## wurtzite InSb, +1.2% [11-20] uniaxial strain
PBE results
lattice constant c: 7.686 Å
density: 5.348 g/cm³
mean distance to the nearest neighbour: 2.872 Å
shortest distance from In to its first shell of neighbours: 2.872 Å
longest distance from In to its first shell of neighbours: 2.882 Å
mean transverse strain: -0.324 %
experimental value: InSb (P63mc): a = 4.571, c = 7.522 Å (nanostructure, X-ray diffraction); unstrained InSb (zincblende, F-43m): density 5780 kg/m³ (298 K)

## NiAs-type SnPt, -3% [11-20] uniaxial strain
PBEsol results
lattice constant c: 5.455 Å
density: 13.10 g/cm³
mean distance to the nearest neighbour: 2.731 Å
shortest distance from Sn to its first shell of neighbours: 2.734 Å
longest distance from Sn to its first shell of neighbours: 2.739 Å
mean transverse strain: 1.165 %
experimental value: unstrained SnPt (NiAs type, P63/mmc): a = 4.1, c = 5.43 Å (composition may deviate from nominal); unstrained SnPt (niggliite, nickeline group, P63/mmc): density 13.18 g/cm³

## NbTiO4 in #119, +1.5% [100] uniaxial strain
PBE results
lattice constant c: 9.710 Å
density: 4.509 g/cm³
mean distance to the nearest neighbour: 1.998 Å
shortest distance from Nb to its first shell of neighbours: 1.995 Å
longest distance from Nb to its first shell of neighbours: 2.058 Å
mean transverse strain: -0.715 %

## ZrHfAl4C5 in #160, +1.5% [11-20] uniaxial strain
PBE results
lattice constant c: 40.96 Å
density: 5.448 g/cm³
mean distance to the nearest neighbour: 2.090 Å
shortest distance from C to its first shell of neighbours: 1.948 Å
longest distance from C to its first shell of neighbours: 2.398 Å
mean transverse strain: -0.324 %

## GaAlO3 in R-3, -2.4% biaxial strain in the (10-10) plane
PBE results
lattice constant c: 13.09 Å
density: 5.262 g/cm³
mean distance to the nearest neighbour: 1.874 Å
shortest distance from Al to its first shell of neighbours: 1.851 Å
longest distance from Al to its first shell of neighbours: 1.987 Å
strain normal to the (10-10) plane: 1.749 %

## chalcopyrite InCuTe2, +1.5% equibiaxial strain in (100)
PBEsol results
lattice constant c: 12.58 Å
density: 6.013 g/cm³
mean distance to the nearest neighbour: 2.631 Å
shortest distance from In to its first shell of neighbours: 2.827 Å
longest distance from In to its first shell of neighbours: 2.827 Å
strain normal to the (100) plane: -1.859 %
experimental value: unstrained InCuTe2 (chalcopyrite, I-42d): a = 6.179, c = 12.365 Å (298 K), density 6 g/cm³

## In2AuCu2 in #156, +1% equibiaxial strain in (10-10)
PBEsol results
lattice constant c: 5.333 Å
density: 10.42 g/cm³
mean distance to the nearest neighbour: 2.601 Å
shortest distance from In to its first shell of neighbours: 2.528 Å
longest distance from In to its first shell of neighbours: 2.988 Å
strain normal to the (10-10) plane: -1.099 %

## K2TaNbO6 in P4/mmm, +3% uniaxial strain along [100]
LDA results
lattice constant c: 7.873 Å
density: 5.897 g/cm³
mean distance to the nearest neighbour: 2.143 Å
shortest distance from O to its first shell of neighbours: 1.968 Å
longest distance from O to its first shell of neighbours: 2.036 Å
mean transverse strain: -0.420 %